Computed values

r²SCAN gives the rubidium potassium phosphide RbK2P in Fm-3m a cell volume per atom of 32 Å3/atom.
r²SCAN predicts that Cs2PbHfSe4 in P2/m has a computed VBM–CBM gap of 0.9 eV.
PET-OMAD-S (machine-learned potential) predicts that intermetallic V5Ir in Cmmm (-1.5% biaxial strain in the (100) plane) has a strain energy of 5.706 meV/atom and a direction-averaged in-plane stress σip (positive for tension) of -4.961 GPa.
PBEsol predicts that ordered Mn2FeGe0.5Si0.5 in P-4m2 (-1.2% biaxial strain in the (001) plane) (remark: doubtful) has a strain perpendicular to the (001) plane of 1.302 %.
r²SCAN gives ordered CdS0.125Se0.25Te0.625 in Pmm2 a cell volume per atom of 32 Å3/atom.
mBJ predicts that C1 Se1 in Pnma (at 0.5 GPa) has an optical transition energy (median) of 5.457 eV.
HSE06 gives intermetallic TaFeNi2 in P4/mmm a net magnetization of 0.2 μB/atom.
r2SCAN+SOC gives the barium platinum phosphide BaPt2P in I4_1/amd (+4.5% biaxial strain in the (110) plane, other dimensions held) an average DOS within approximately ±0.2 eV of the Fermi level of 0.334 states/eV per atom.
MACE-MPA-0 (machine-learned potential) gives Mn1 O2 Pb2 S1 Se1 Zn1 in P3m1 a shear modulus (VRH average) of 9.84 GPa, a modulus of elasticity (Hill average) of 27.31 GPa, a c11 of 59.14 GPa, a c12 of 27.86 GPa, a c13 of 33.55 GPa and a c33 of 54.51 GPa.
PBEsol predicts that the aluminum copper silver oxide Al2CuAgO4 in P-6m2 has a computed Eg (direct) of 2.030 eV.
r²SCAN gives As1 Hf6 Mn1 P1 in P-6 (no spin) a computed VBM–CBM gap of 0.0 eV.
PBEsol predicts that Na2GaBO4 in I-4 has a ΔHf of -2.1 eV/atom.
MACE-MPA-0 (machine-learned potential) gives intermetallic La2LuAg in I4/mmm a frequency of the lowest Γ-point optical mode (negative values denote imaginary frequencies) of 41.32 1/cm.
PET-OMat-S (machine-learned potential) gives the ruthenium nickel silicide RuNi3Si2 in P-6m2 a c11 of 162.2 GPa, a c12 of 377.7 GPa, a c13 of 124.8 GPa, a c33 of 315.0 GPa and a c44 of 11.31 GPa.
SCAN predicts that Hf4TaSe8Te2 in P3m1 (remark: doubtful: it includes the strain energy of another functional's geometry) has a ΔHf of -1.2 eV/atom.
PBEsol predicts that intermetallic CoPd7Pt in Imm2 (spins ferromagnetic) has a computed VBM–CBM gap of 0.0 eV.
r2SCAN+rVV10 gives F6 In1 Sb1 V1 in P3 (spins parallel) a cell volume per atom of 16 Å3/atom.
HISS gives C18H10O4 in P-1 an electron band mass of 1.25 mₑ.
vdW-DF-cx predicts that Ag2HgGeO4 in Aem2 (remark: doubtful: it includes the strain energy of another functional's geometry) has a ΔHf of -0.7 eV/atom.
r²SCAN predicts that TlFeMo2O8 in P-3m1 has a largest local spin magnetic moment μ_spin of 4.180 μ_B.
PET-MAD-S 1.6 (machine-learned potential) predicts that the strontium zinc gallium silicide Sr2Zn3Ga4Si in P-4m2 has a cell volume per atom of 20 Å3/atom.
vdW-DF2 predicts that Co1 O1 P1 Si1 in Pmc2_1 (remark: doubtful: it includes the strain energy of another functional's geometry) has a ΔHf of -0.8 eV/atom.
HISS predicts that ordered Ga0.25Al0.75P0.5As0.5 in Amm2 has a computed Eg (direct) of 2.444 eV.
PBEsol gives PbHgS2 in I-42d a directional harmonic mean hole mass ⟨1/mh*⟩⁻¹ of 2.366 mₑ.
SOGGA11 gives RbCuC2 in P4/mmm (remark: doubtful: it relaxed to a cell whose proportions differ from the given one's by over 8%) a c33 of 208.8 GPa, a c44 of 2.11 GPa and a ν_VRH of 0.279.
PBEsol predicts that Bi1 In1 Sb2 Te6 in Imm2 has an average DOS within approximately ±0.2 eV of the Fermi level of 0.461 states/eV per atom.
MACE-MPA-0 (machine-learned potential) predicts that intermetallic Ru3NiAl4 in Cmmm (+1.6% uniaxial strain along [001], other dimensions held) has a strain energy of 3.601 meV/atom and a σ (uniaxial, tension positive) of 5.279 GPa.
BEEF-vdW gives intermetallic Pt7Ni in Fm-3m (spins alternating (111) planes) (remark: doubtful: it includes the strain energy of another functional's geometry) a total energy minus that of the run with ferromagnetic starting moments of -1.42 meV per Ni atom.
r2SCAN+D3(BJ) predicts that ordered HfS0.5Se1.5 in P3m1 (-1% biaxial strain in the (0001) plane) has a computed Eg (direct) of 1.558 eV. In the lab, unstrained HfS0.5Se1.5 (alloy, P-3m1) shows a band gap of 1.35 eV (300 K, optical absorption edge).
AM05 gives LaFe4Al8 in I4/mmm an average DOS within approximately ±0.4 eV of the Fermi level of 0.631 states/eV per atom, a spin polarization ratio near the Fermi energy of -34.63 % and a largest local spin magnetic moment μ_spin of 1.546 μ_B.
r²SCAN gives MnP-type MoAs (+2.25% shear strain between [001] and [010]) a ⟨dNN⟩ of 2.537 Å, a distance from molybdenum to the closest atom in its first coordination shell of 2.537 Å and a maximum first-shell bond length around molybdenum of 2.686 Å.
HSE06 predicts that Ta6CrOsRu4 in Immm (at 1.5 GPa) has a cell volume per atom of 15 Å3/atom.